Compound, Space group, System, Method, Remark, Result, measured
cubic cesium sodium yttrium chloride, "Fm-3m, no. 225", -, HSE, -, calculated smallest direct gap 6.602 eV, -
cubic lead(II) selenide, "Fm-3m, no. 225", at 4 GPa, r²SCAN, -, shear modulus (Hill average) 33.54 GPa; Young's modulus (Hill average) 86.50 GPa; elastic constant C11 172.7 GPa; elastic constant C12 16.45 GPa; elastic constant C44 17.47 GPa, "PbSe (Fm-3m) at ambient pressure: Young's modulus = 65.2 GPa (300 K, ultrasonic pulse-echo), C12 = 19.3 GPa (300 K), C44 = 15.91 GPa (298 K); PbSe (clausthalite, Fm-3m) at ambient pressure: shear modulus = 25.9 GPa; PbSe (rock salt, Fm-3m) at ambient pressure: C11 = 123.7 GPa (298 K)"
monoclinic YAl4N5 (yttrium aluminum nitride), "C2/m, no. 12", -, GGA-PBEsol, without LO-TO splitting, highest zone-center phonon 737 cm⁻¹, -
alpha-stannous oxide, -, +1% biaxial strain in the (001) plane, optB88-vdW, -, calculated smallest direct gap 1.994 eV, unstrained SnO (P4/nmm): smallest direct gap = 2.5 eV
zinc-blende ZnSe, F-43m, +1.2% uniaxial strain along [110], GGA-PBE, -, electron effective mass 0.09 electron masses, unstrained ZnSe (F-43m): electron mass = 0.13 m_e
trigonal SnNbS2Se2, "P3m1, no. 156", at 8 GPa, PBE+D3(BJ), -, lattice constant a 3.407 Å; lattice constant c 11.28 Å; density 6.349 g/cm³; mean distance to the nearest neighbour 2.544 Å; shortest distance from Nb to its first shell of neighbours 2.449 Å; longest distance from Nb to its first shell of neighbours 2.583 Å, -
trigonal Ga3Te2S, "P3m1, no. 156", P3m1 order with 33% unlike pairs, WC, doubtful: a label or description may not fit the structure that was computed, density of states within about 0.4 eV of the Fermi level 0.409 states/eV per atom, -
manganese iodide, -, "isolated sheet, on the lattice of MgI2", r²SCAN, -, magnetic moment 1.67 μB per atom, -
Pd2Ge, P63/mmc, -, GGA-PBEsol, -, density of states within about 0.2 eV of the Fermi level 0.530 states/eV per atom, -
K2ZnF2Cl2, I4/mmm, -, GGA-PBEsol, -, calculated smallest direct gap 4.681 eV, -
ZrSeTe, R3m, -, WC, -, calculated band gap 0.00 eV, -
ferroelectric orthorhombic zirconium dioxide, -, -, HSE, -, calculated smallest direct gap 5.696 eV, "ZrO2 (monoclinic, P21/c): smallest direct gap = 5.3 eV (electron energy loss spectroscopy)"
orthorhombic MnFeF4 (manganese iron fluoride), "Cmmm, no. 65", -, r²SCAN, doubtful: it includes the strain energy of another functional's geometry, formation energy -2.63 eV per atom, -
monoclinic PdPt2NiSi4 (palladium platinum nickel silicide), "Pm, no. 6", at 8 GPa, r²SCAN, -, volume 13.7 Å³ per atom, -
tetragonal Ba2ZrTiO6 (barium zirconium titanium oxide), "P4/mmm, no. 123", -, r²SCAN, -, volume 13.8 Å³ per atom, -
cubic AgTe3 (silver telluride), "Im-3m, no. 229", +1.5% uniaxial strain along [111], GGA-PBE, -, volume 29.1 Å³ per atom, unstrained AgTe3 (R3m): volume = 28.44 Å³/atom (diffraction)
orthorhombic WMoN2 (tungsten molybdenum nitride), "Pmm2, no. 25", "+1.5% uniaxial strain along [010], other dimensions held", GGA-PBEsol, -, "density of states within about 0.2 eV of the Fermi level 0.521 states/eV per atom; mean Fermi velocity 5.397 10⁵ m/s; energy relative to the unstrained cell 5.074 meV/atom; uniaxial stress, positive in tension 11.16 GPa", -
orthorhombic TiZrGe (titanium zirconium germanide), "Cmcm, no. 63", -, RPBE, -, density of states at the Fermi level 1.322 states/eV per atom, -
rhombohedral graphite (carbon), -, +1% biaxial strain in the (0001) plane, GFN1-xTB (tight binding), -, lowest optical phonon at the zone centre (negative if imaginary) 774.6 cm⁻¹, -
cubic lead hafnate, "Pm-3m, no. 221", -, SCAN, -, volume 13.8 Å³ per atom, PbHfO3 (Pbam): volume = 13.97 Å³/atom (diffraction)
rock-salt NaCl, Fm-3m, -, PBE+D3(BJ), -, Poisson's ratio (Hill average) 0.253; longitudinal speed of sound in a polycrystal 4.736 km/s; transverse speed of sound in a polycrystal 2.723 km/s; elastic Debye temperature 323.3 K, "Poisson's ratio = 0.252 (halite), longitudinal speed of sound = 4.666 km/s (isotropic speed), transverse speed of sound = 2630 m/s (halite), Debye temperature = 322 K (from elastic constants)"
Zr2AgC, P63/mmc, +1% biaxial strain in the (0001) plane, LDA, -, calculated band gap 0.00 eV, -
tungsten disulphide, -, isolated sheet, MS2, -, ionization energy 5.83 eV, -
Ag2CuClBr2, P3m1, -, GGA-PBE, -, lattice constant a 3.935 Å; lattice constant c 9.895 Å; density 5.939 g/cm³; mean distance to the nearest neighbour 2.766 Å, -
trigonal Hf2ZrMoN4 (hafnium zirconium molybdenum nitride), "P3m1, no. 156", at 7.5 GPa, GGA-PBEsol, -, calculated band gap 0.00 eV, -
tetragonal CdSbGaS4, "I-4, no. 82", -, GGA-PBE, doubtful: it includes the strain energy of another functional's geometry, formation energy -0.42 eV per atom, -
layered lithium nickelate, "R-3m, no. 166", +3.6% biaxial strain in the (0001) plane, SevenNet-0 (machine-learned potential), -, volume 9.1 Å³ per atom, -
rhombohedral Cd2PI, "R3m, no. 160", +0.75% biaxial strain in the (0001) plane, GGA-PBEsol, -, volume 31.1 Å³ per atom, -
orthorhombic Mn-Au-Zn compound Mn3AuZn2, "Cmmm, no. 65", +0.8% uniaxial strain along [001], WC, -, magnetic moment 1.61 μB per atom, -
fluorite-type nickel disilicide, -, at 1.5 GPa, revPBE, -, density of states within about 0.2 eV of the Fermi level 0.294 states/eV per atom; mean Fermi velocity 6.729 10⁵ m/s, -
ScTiO3, R3m, -, r²SCAN, -, density of states within about 0.2 eV of the Fermi level 0.472 states/eV per atom, -
monoclinic SnSi5Ge6, "C2, no. 5", -, r²SCAN, -, volume 22.4 Å³ per atom, -